DFT results

According to DFT (r2SCAN), MgSc2N in P6_3/mmc, no. 194 (under biaxial strain of -1.5% in the (0001) plane) has a strain component in the direction normal to (0001) of 0.485 %.
According to hybrid DFT (HSE06), TiAg2Al in Fm-3m, no. 225 (cell parameters taken from TiCu2Al) has a calculated bandgap energy of 0.0 eV.
According to DFT-LDA, Ni3N in P6322 has a DOS near E_F (about ±0.2 eV) of 0.606 states/eV per atom.
At the DFT (r2SCAN) level, Ni4CuAgIn6 in P2/m (+2.4% uniaxial strain along [100]) shows a DOS near E_F (about ±0.4 eV) of 0.433 states/eV per atom, an E_strain of 4.030 meV/atom and an applied uniaxial stress (σ > 0 for tension) of 2.689 GPa.
At the DFT (r2SCAN) level, Ag5PdAl in P1, no. 1 (at p = 8 GPa) shows a calculated bandgap energy of 0.0 eV.
At the WC level, TiAl3-type VPt3 (under biaxial strain of +1.5% in the (100) plane) shows a magnetization M of 0.1 μB per atom. As measured, unstrained VPt3 (I4/mmm) has a saturation moment per atom of 0.025 μB (4.2 K, high-field magnetization to 150 kOe).
At the MACE-MPA-0 (machine-learned potential) level, NiIn2O4 in Imma shows an arithmetic mean of the Voigt and Reuss shear moduli of 46.71 GPa, a VRH Young's modulus of 126.5 GPa, an isotropic Poisson ratio (VRH) of 0.354, a longitudinal wave velocity of the polycrystalline aggregate of 5.660 km/s, a shear sound speed (polycrystalline) of 2.691 km/s and a θ_D from the mean sound velocity of 383.7 K.
At the r²SCAN+D4 level, C14H12O8S4 in P-1, no. 2 (at p = 1.5 GPa) shows a calculated bandgap energy of 0.8 eV.
At the SCAN level, MgAg2SnS4 in P-42m shows an effective mass of electrons of 0.19 mₑ.
According to DFT (PBEsol), NiAuPd3Al in P-6m2 (on the lattice of NiAuPd3In) has a DOS near E_F (about ±0.2 eV) of 0.534 states/eV per atom.
At the HISS level, Ti5Ru3 in P4/mmm, no. 123 shows a calculated bandgap energy of 0.0 eV.
At the MACE-MPA-0 (machine-learned potential) level, SnGe3SSe3 in I4mm, no. 107 shows a V/N of 24 Å³/atom.